First-principles data

| formula | space group | system | theory | result | expt. |
|---|---|---|---|---|---|
| hcp rhenium | P6$_{3}$/mmc, hexagonal | -1.2% equibiaxial strain in (0001) | GGA-PBEsol | DOS within ~0.2 eV of E$_{F}$ 0.743 states/eV per atom; isotropically averaged Drude plasma energy 8.000 eV; Drude ħω_p (ab-plane component) 7.357 eV; unscreened plasma frequency along c 9.151 eV; ρ$_{0λ}$ averaged over transport directions 5.709 10⁻¹⁶ Ω m²; basal-plane ρλ 6.753 10⁻¹⁶ Ω m² | - |
| cubic iridium antimonide Ir$_{2}$Sb | Fm$\bar{3}$m, cubic | - | GGA-PBEsol | DOS within ~0.2 eV of E$_{F}$ 0.326 states/eV per atom; ⟨v$_{F}$⟩ 9.923 10⁵ m/s; modulus of rigidity (Hill average) 68.72 GPa; Young's modulus E in the Hill approximation 186.7 GPa; C11 322.7 GPa; C12 168.8 GPa | - |
| rhombohedral intermetallic Li$_{3}$In$_{2}$ | R$\bar{3}$m, rhombohedral | [1$\bar{1}$00]–[0001] shear strain: +4.5% | LDA | DOS within ~0.2 eV of E$_{F}$ 0.210 states/eV per atom | - |
| hcp elemental cadmium | P6$_{3}$/mmc, hexagonal | - | GGA-PBEsol | DOS within ~0.2 eV of E$_{F}$ 0.221 states/eV per atom; ⟨v$_{F}$⟩ 14.20 10⁵ m/s | - |
| tetragonal WNbGeSi$_{3}$ | P4mm, tetragonal | - | r²SCAN | DOS within ~0.2 eV of E$_{F}$ 0.225 states/eV per atom; modulus of rigidity (Hill average) 164.7 GPa; Young's modulus E in the Hill approximation 385.7 GPa; C11 331.2 GPa; C12 135.6 GPa; C13 96.58 GPa | - |
| tetragonal Ge$_{2}$SiC | P$\bar{4}$m2, tetragonal | -1% uniaxial strain parallel to [001] | PBE+D3 | DOS within ~0.2 eV of E$_{F}$ 0.044 states/eV per atom; strain energy per atom 0.853 meV/atom; uniaxial tensile stress (negative in compression) -1.656 GPa | - |
| cubic intermetallic MgPd$_{3}$ | Pm$\bar{3}$m, cubic | in the LaPd$_{3}$ lattice | GGA-PBEsol | DOS within ~0.2 eV of E$_{F}$ 1.062 states/eV per atom; ⟨v$_{F}$⟩ 2.814 10⁵ m/s; isotropically averaged Drude plasma energy 5.244 eV; ρ$_{0λ}$ averaged over transport directions 9.440 10⁻¹⁶ Ω m² | - |
| alpha-Zr | P63/mmc | at 3 GPa | GGA-PBEsol | DOS within ~0.2 eV of E$_{F}$ 1.012 states/eV per atom; ⟨v$_{F}$⟩ 3.442 10⁵ m/s; modulus of rigidity (Hill average) 29.99 GPa; Young's modulus E in the Hill approximation 82.36 GPa; C11 150.7 GPa; C12 80.45 GPa | Zr (P63/mmc) at ambient pressure: Young's modulus 95 GPa (293 K), C12 72.8 GPa (single crystal, ultrasonic); Zr (hcp, P63/mmc) at ambient pressure: shear modulus 34.5 GPa, C11 143.4 GPa (single crystal, 298 K) |
| cubic intermetallic WRu$_{2}$Al | Fm$\bar{3}$m, cubic | in the NbRu$_{2}$Al lattice | LDA | DOS within ~0.2 eV of E$_{F}$ 1.169 states/eV per atom; ⟨v$_{F}$⟩ 2.390 10⁵ m/s | - |
| rhombohedral nickel tin oxide Ni$_{3}$Sn$_{2}$O$_{2}$ | R$\bar{3}$m, rhombohedral | - | PW91 | DOS within ~0.2 eV of E$_{F}$ 0.417 states/eV per atom | - |
| B2 AgCd | - | - | GGA-PBEsol | DOS within ~0.2 eV of E$_{F}$ 0.246 states/eV per atom; ⟨v$_{F}$⟩ 15.62 10⁵ m/s; isotropically averaged Drude plasma energy 9.246 eV; ρ$_{0λ}$ averaged over transport directions 8.855 10⁻¹⁶ Ω m² | - |
| rhombohedral intermetallic RuAl$_{6}$ | R$\bar{3}$, rhombohedral | - | r²SCAN | DOS within ~0.2 eV of E$_{F}$ 0.251 states/eV per atom; modulus of rigidity (Hill average) 76.33 GPa; Young's modulus E in the Hill approximation 191.3 GPa; C11 235.1 GPa; C12 99.48 GPa; C13 69.45 GPa | - |
| tetragonal intermetallic ZrTaAl$_{2}$ | P4/mmm, tetragonal | - | PBEsol+SOC | DOS within ~0.2 eV of E$_{F}$ 0.551 states/eV per atom | - |
| tetragonal tantalum niobium carbide Ta$_{3}$NbC$_{4}$ | P4/mmm, tetragonal | - | GGA-PBE | DOS within ~0.2 eV of E$_{F}$ 0.308 states/eV per atom | - |
| hcp Ru | P63/mmc | at 6 GPa | WC | DOS within ~0.2 eV of E$_{F}$ 0.747 states/eV per atom; ⟨v$_{F}$⟩ 7.167 10⁵ m/s | - |
| cubic intermetallic AuIn$_{2}$ | Fm$\bar{3}$m, cubic | -2% uniaxial strain parallel to [110] | GGA-PBE | DOS within ~0.2 eV of E$_{F}$ 0.348 states/eV per atom; ⟨v$_{F}$⟩ 11.30 10⁵ m/s; strain energy per atom 1.502 meV/atom; uniaxial tensile stress (negative in compression) -1.023 GPa | - |
| orthorhombic intermetallic AgAl | Pmmn, orthorhombic | - | PBE+rVV10L | DOS within ~0.2 eV of E$_{F}$ 0.243 states/eV per atom; ⟨v$_{F}$⟩ 9.330 10⁵ m/s | - |
| B2 nickel monoaluminide | - | - | LDA | DOS within ~0.2 eV of E$_{F}$ 0.412 states/eV per atom; ⟨v$_{F}$⟩ 7.046 10⁵ m/s | - |
| breithauptite (nickel monoantimonide) | - | - | r²SCAN | DOS within ~0.2 eV of E$_{F}$ 0.465 states/eV per atom; ⟨v$_{F}$⟩ 7.029 10⁵ m/s | - |
| hexagonal titanium tungsten nitride TiW$_{2}$N$_{3}$ | P$\bar{6}$m2, hexagonal | - | LDA | DOS within ~0.2 eV of E$_{F}$ 0.354 states/eV per atom | - |
| face-centered cubic gold | - | P = 3 GPa | GGA-PBE | DOS within ~0.2 eV of E$_{F}$ 0.291 states/eV per atom; ⟨v$_{F}$⟩ 13.19 10⁵ m/s | - |
| cubic zirconium titanium nitride ZrTi$_{3}$N$_{4}$ | Pm$\bar{3}$m, cubic | - | r²SCAN | DOS within ~0.2 eV of E$_{F}$ 0.421 states/eV per atom | - |
| γ-TiAl | P4/mmm | - | r²SCAN | DOS within ~0.2 eV of E$_{F}$ 0.782 states/eV per atom; ⟨v$_{F}$⟩ 4.138 10⁵ m/s; isotropically averaged Drude plasma energy 4.988 eV; Drude ħω_p (ab-plane component) 5.174 eV; unscreened plasma frequency along c 4.593 eV; ρ$_{0λ}$ averaged over transport directions 9.148 10⁻¹⁶ Ω m² | - |
| rock-salt ZrC | Fm-3m | - | GGA-PBE | DOS within ~0.2 eV of E$_{F}$ 0.154 states/eV per atom; ⟨v$_{F}$⟩ 5.610 10⁵ m/s; modulus of rigidity (Hill average) 163.7 GPa; Young's modulus E in the Hill approximation 394.6 GPa; C11 462.5 GPa; C12 103.3 GPa | shear modulus 162 GPa, Young's modulus 400 GPa (ceramic, typical value), C11 472 GPa (single crystal, 298 K, carbon-deficient, ZrC0.89 to ZrC0.94), C12 98.7 GPa (cubic, single crystal, 298 K) |